[DFT (r2SCAN)] K2SSb2Se2Te (space group P1): me* = 0.32 m_0
[r2SCAN+rVV10] Mo3S2SeTe3 (space group Cm), vanadium-for-Mo substitution (next to 1 S, 2 Se and 3 Te), 1-in-15 replacement: b-axis lattice constant = 3.390 angstrom, c = 10.89 angstrom, mean distance between the dopant and its 6 nearest neighbours = 2.554 angstrom, ΔV_atom/V_atom = -0.678 %
[DFT (r2SCAN)] LaPd9Y2 (space group P4/mmm), Ni-for-Pd substitution (Ni_Pd) (site 2 of 4), 1-in-18 replacement: lattice parameter a = 4.125 angstrom, c = 12.33 angstrom, mean distance between the dopant and its 12 nearest neighbours = 2.874 angstrom, ΔV_atom/V_atom = -0.754 %
[LAK] CsCl-type RhIn (space group Pm-3m): cell volume per atom = 17.4 Å^3/atom; vs experiment: volume 16.32 Å³/atom (diffraction)
[DFT-PBEsol] Sc5Ru4Au (space group P4/mmm), (101) surface, 9.4 Å film: surface formation energy = 2.32 J/m²
[optB88-vdW] Ag2In2S3Te (space group C2), As-for-Te substitution (As_Te), dopant: As, 20% (remark: doubtful: the moment doesn't fit the electron count, so bands are partly filled on this k-mesh): total magnetization of the cell = 0.753 μB, maximum site-projected spin moment = 0.182 μB
[DFT (LDA)] Rb4IrO4 (space group C2/m), neutral Ir vacancy, 36-atom cell (remark: doubtful: the moment doesn't fit the electron count, so bands are partly filled on this k-mesh): total magnetization of the cell = 9.503 μB, maximum site-projected spin moment = 1.174 μB
[DFT-PBEsol] AlGaN3Sc (space group P63mc): calculated widest band gap in the vicinity of the Fermi level = 2.946 eV, calculated electronic gap between occupied and empty levels = 2.946 eV
[DFT (LDA)] CaMoO5Si (space group C2/c), neutral Ca vacancy (V_Ca), 32-atom host supercell, chemical potentials taken from the elemental phases (remark: doubtful: it includes the strain energy of another functional's geometry): E_form = 4.93 eV
[r2SCAN+rVV10] Al2Ru (space group Fddd), Se-for-Ru substitution (Se_Ru), 1-in-8 replacement: substitutional energy = 5.15 eV
[DFT-PBEsol] Ga4InP2Sb3 (space group R3m) (remark: without LO-TO splitting): maximum zone-center phonon frequency (no LO-TO splitting) = 347 cm^-1
[TM] BCaPdPt3 (space group P6/mmm), Au-for-Pd substitution (Au_Pd), 1-in-6 replacement (remark: doubtful: it includes the strain energy of another functional's geometry): substitutional energy = -0.20 eV